According to PET-MAD-S 1.6+D3(BJ) (machine-learned potential), a sheet of InGaSe2 (+0.75% biaxial strain in its plane) has a lowest q = 0 optical phonon frequency ν_opt (minus sign if imaginary) of 43.00 cm-1.
According to HSE06@PBE, Sr2ZrSnO6 in P4/mmm has a calculated energy band gap of 5.75 eV.
According to PW91, niobium(V) oxide in Pbam, #55 (external pressure of 10 GPa) (remark: doubtful) has an electron band mass of 0.61 mₑ. As measured, Nb2O5 (phase not stated) at ambient pressure has an electron mass of 3 m_e (density-of-states).
According to GGA-PBEsol, SnZrO3 in R3m, #160 (ε_biax = +1% in the (0001) plane) has a static relative permittivity of 25.8.
At the PBE+D3(BJ) level, BiVS4 in P-6m2, #187 (uniaxial [11-20] strain of +1.6%) shows a lattice parameter a of 3.414 Å, a unit-cell edge length c of 11.87 Å, a density of 5.332 g/cm^3, a mean nearest-neighbor separation of 2.564 Å, a distance from sulfur to the closest atom in its first coordination shell of 2.416 Å and a longest S–neighbour distance in the first coordination sphere of 2.719 Å.
According to GGA-PBE, Na2H2AsI in Pm, #6 (in the Na2H2SbI lattice) (remark: doubtful: the gap is so narrow that the bands may be crossed or inverted) has a calculated energy band gap of 0.13 eV.
At the PET-OMAD-S+D3(BJ) (machine-learned potential) level, Mg2AsCl in R3m, #160 (remark: doubtful: it relaxed to a cell whose proportions differ from the given one's by over 8%) shows a lowest q = 0 optical phonon frequency ν_opt (minus sign if imaginary) of 67.24 cm-1.
According to PBE+D2, Cu2GaAlO4 in P2/m (remark: doubtful) has a directional harmonic mean hole mass ⟨1/m_h*⟩⁻¹ of 1.093 mₑ.
At the r²SCAN level, PtCu5 in P2/m, #10 shows a density of electronic states g(E) within roughly 0.2 eV on either side of the Fermi level of 0.299 states/eV per atom.
At the GGA-PBE level, TaNbCN in Pm, #6 (+3% strain along the [100] axis, no transverse cell relaxation) shows a density of electronic states g(E) within roughly 0.2 eV on either side of the Fermi level of 0.587 states/eV per atom, a strain-induced change in total energy of 8.838 meV atom⁻¹ and a σ_uniaxial (tensile > 0) of 6.923 GPa.
According to PBE+D3(BJ), Cd2PI in R3m, #160 has a K_0 of 30 GPa.
At the GGA-PBEsol level, hexagonal WSi2 in P6222 shows a volume per atom of 13.3 Å3/atom. Measurements on WSi2 (I4/mmm) find a volume of 13.48 Å³/atom (diffraction).
At the PW91 level, In6As in R-3m, #166 (remark: doubtful: it includes the strain energy of another functional's geometry) shows a formation enthalpy of 0.11 eV per atom.
At the r2SCAN+D4 level, simple cubic arsenic (remark: doubtful) shows a mean Fermi speed of 16.56 10⁵ m/s.
According to GGA-PBEsol, SiGe in Pmna (-1% biaxial strain in the (001) plane) has a lowest q = 0 optical phonon frequency ν_opt (minus sign if imaginary) of 68.68 cm-1.
According to DFT-LDA, CsCuF2 in R-3m, #166 has an electron band mass of 0.48 mₑ.